Calculated properties

## ZrVF6 (I4/mmm), La_Zr, 1 in 4
DFT (PBEsol) results
remark: doubtful
total spin magnetic moment of the cell: 0.430 μB
largest on-site spin moment: 1.922 μB

## (110)-oriented SrZn2N2 surface (P2/m), 7.6 Å film
r2SCAN+D3(BJ) results
remark: doubtful
electron work function: 3.46 eV

## CoAuSi2 (Pmn21)
r2SCAN+rVV10 results
V/N: 13.9 Å3/atom

## MoSi2-type Hf2Cu (I4/mmm), neutral Hf-on-Cu antisite, 27-atom cell
DFT (PBEsol) results
electronic density of states near the Fermi level (within about 0.4 eV): 0.800 states/eV per atom

## (111)-oriented L12 Cu3Au surface (Pm-3m), 11.0 Å film
WC results
remark: doubtful: it includes the strain energy of another functional's geometry
surface energy σ: 1.42 J/m^2

## (11-20)-oriented Co3Ge2 surface (P-6m2), 7.9 Å film
r2SCAN+rVV10 results
net magnetization: 0.81 Bohr magnetons per atom

## Cd2In2O5 (P-3m1), two-dimensional (2D) nanosheet, 2 layers
PBE+D4 results
computed Eg (direct): 0.784 eV

## ordered W0.5Mo0.5SSe (P-3m1), Bi_W, 1 in 6
PBE+D3(BJ) results
cell length a: 3.280 Å
c-axis lattice parameter: 24.66 Å
mean dopant–neighbour distance over the 6 closest atoms: 2.743 Å
lattice volume change on a per-atom basis: 3.421 %

## (0001)-oriented WRh3 surface (P63/mmc), 10.8 Å film
DFT (r2SCAN) results
computed VBM–CBM gap: 0.00 eV

## wurtzite AlN (P63mc), neutral Al_i, 36-atom cell
DFT (PBEsol) results
computed maximum gap around the Fermi energy: 1.839 eV
computed E_gap (HOMO-LUMO): 0.000 eV
measured: undoped AlN (2H, P63mc): band gap = 6.2 eV (300 K)

## PbF4 (I4/mmm)
r2SCAN+D3(BJ) results
cell length a: 4.289 Å
ρ_calc: 6.580 g cm⁻³
mean nearest-neighbour distance: 2.046 Å
average interlayer spacing: 3.884 Å
measured: a = 4.247, c = 8.03 Å (diffraction), density = 6.7 g/cm³ (tetragonal, 298 K)

## (11-20)-oriented CoNiSi4 surface (R-3m), 5.6 Å film
DFT (LDA) results
electronic density of states near the Fermi level (within about 0.2 eV): 0.562 states/eV per atom

## Sn3SiGeC3 (P3m1)
rev-vdW-DF2 results
density of states at the Fermi energy: 0.200 states/eV per atom

## low quartz (SiO2), (0001) slab, 14.7 Å film
Vashishta (force field) results
surface energy σ: 0.35 J/m^2
measured: SiO2 (quartz, P3121): mean surface energy = 0.78 J/m² (powder)

## (11-20)-oriented MnSiSb2 surface (P3m1), 4.0 Å film
DFT (PBEsol) results
net magnetization: 1.23 Bohr magnetons per atom

## (10-10)-oriented hcp Al surface (P63/mmc), 9.9 Å film
PET-OMat-S (machine-learned potential) results
surface energy σ: 0.73 J/m^2
measured: Al (fcc, Fm-3m): mean surface energy = 1.14 J/m²

## chalcopyrite AgGaSe2 (I-42d)
vdW-DF-C09 results
V/N: 25.3 Å3/atom
measured: volume = 24.42 Å³/atom (diffraction)

## B2 TiOs (Pm-3m), neutral Vac_Ti, 32-atom cell
DFT (PBE) results
electronic density of states near the Fermi level (within about 0.4 eV): 0.393 states/eV per atom

## TaWSe4, Fe_Ta in a sheet, 1 in 6
DFT (PBE) results
total spin magnetic moment of the cell: 0.001 μB
largest on-site spin moment: 0.000 μB

## InGa2N3 (Cm), Pb_In (site 1 of 2), 1 in 4
PET-OMat-S (machine-learned potential) results
substitution energy: 2.12 eV

## (110)-oriented β-HgS surface (F-43m), 8.3 Å film
PET-MAD-S 1.6 (machine-learned potential) results
surface energy σ: 0.22 J/m^2

## (010)-oriented TiVO4 surface (Cmmm), 13.2 Å film
DFT (PBE) results
surface energy σ: 0.23 J/m^2

## Si7P (R-3m), far pair
DFT (PBEsol) results
shortest P–P distance: 4.458 Å

## Bi2SSeTe, two-dimensional (2D) nanosheet
DFT (PBEsol) results
remark: doubtful
hole effective mass (harmonic mean over directions): 0.405 m₀